Calculated properties

Mg4SnSb (No. 123) by MACE-MPA-0 (machine-learned potential) (remark: without LO-TO splitting) → top optical phonon 229 cm-1
BiSeBr (P21/m) by rVV10 (remark: without LO-TO splitting) → top optical phonon 171 cm-1; vs observed: BiSeBr (Pnma): highest zone-centre phonon 180 cm⁻¹ (film, Raman)
CdAl2O4 (P-42m) by HSE06 (remark: doubtful: two programs disagree under PBEsol; without LO-TO splitting) → top optical phonon 729 cm-1
Pb3GeSe4 (P4/mmm) by PBEsol (remark: without LO-TO splitting) → top optical phonon 160 cm-1